First-principles data

At the PBEsol level, Cu3Ru3NbIr (P3m1) shows an atomic volume of 13.3 Å³ per atom. At the PET-OMat-S (machine-learned potential) level, CuPSe (Pnma) shows an atomic volume of 19.8 Å³ per atom. At the LDA level, Na2LiMoO3F3 (R3) shows an atomic volume of 11.5 Å³ per atom. At the PBEsol level, Co4Ni (I4/m) shows an atomic volume of 10.4 Å³ per atom. In experiments on NdRh2Ge2 (I4/mmm), the volume is 17.87 Å³/atom (diffraction). According to MACE-MPA-0 (machine-learned potential), NdRh2Ge2 (I4/mmm) has an atomic volume of 18.4 Å³ per atom. At the PET-OMat-S (machine-learned potential) level, CoNiCu3Al5 (P4mm) shows an atomic volume of 12.6 Å³ per atom. At the PBEsol level, Cs2CuMnCl6 (I4/mmm) shows an atomic volume of 25.3 Å³ per atom. According to PBEsol, Ti4FeRh (P4/mmm) has an atomic volume of 14.3 Å³ per atom. At the r2SCAN level, WRu3Ge4 (R3) shows an atomic volume of 14.6 Å³ per atom. At the r2SCAN level, Mn2SnF6 (P-31m) shows an atomic volume of 15.0 Å³ per atom. According to SevenNet-l3i5 (machine-learned potential), CsRbMn2Br6 (P-6m2) (remark: not the ground state) has an atomic volume of 34.1 Å³ per atom. At the r2SCAN level, Pt5NiGe3 (Amm2) shows an atomic volume of 14.9 Å³ per atom. At the r2SCAN level, YAgAl4Ge2 (R-3m) shows an atomic volume of 19.8 Å³ per atom. At the r2SCAN level, Ru4CoNi2 (Fmm2) shows an atomic volume of 12.4 Å³ per atom. According to r2SCAN, IrPt (P4/nmm) has an atomic volume of 14.8 Å³ per atom. According to HSE06, Mg2Hg2Zn3CdS8 (Pm) has an atomic volume of 22.7 Å³ per atom. At the r2SCAN level, CaZn2Al2 (I4/mmm) shows an atomic volume of 19.0 Å³ per atom. At the r2SCAN+D3(BJ)-ATM level, Ti2Ru (Cmcm) shows an atomic volume of 15.1 Å³ per atom. According to PBEsol, NbMoCr4 (F-43m) has an atomic volume of 13.1 Å³ per atom. At the PET-OMat-S (machine-learned potential) level, Mn3Ge (P63/mmc) shows an atomic volume of 11.6 Å³ per atom. At the r2SCAN level, Ta2Ti3Nb4 (Fmmm) shows an atomic volume of 17.7 Å³ per atom. According to BEEF-vdW, Sr2ZnSeO6 (Fm-3m) has an atomic volume of 12.2 Å³ per atom. At the HSE06 level, Cs2K2CdAs2 (R-3m) shows an atomic volume of 44.1 Å³ per atom. According to rigid-ion Morse (force field), Al2Si2O7 (P21/c) has an atomic volume of 10.2 Å³ per atom.